Simulation summary

4H-silicon carbide, initialized in the P63mc phase by r²SCAN (remark: without LO-TO splitting) → highest zone-center phonon 928 cm⁻¹; vs experimental value: SiC (3C (zinc blende), F-43m): highest zone-centre phonon = 797.5 cm⁻¹ (292 K, FTIR reflectance)
MgY2O4 [Cmce] by GGA-PBEsol (remark: without LO-TO splitting) → highest zone-center phonon 713 cm⁻¹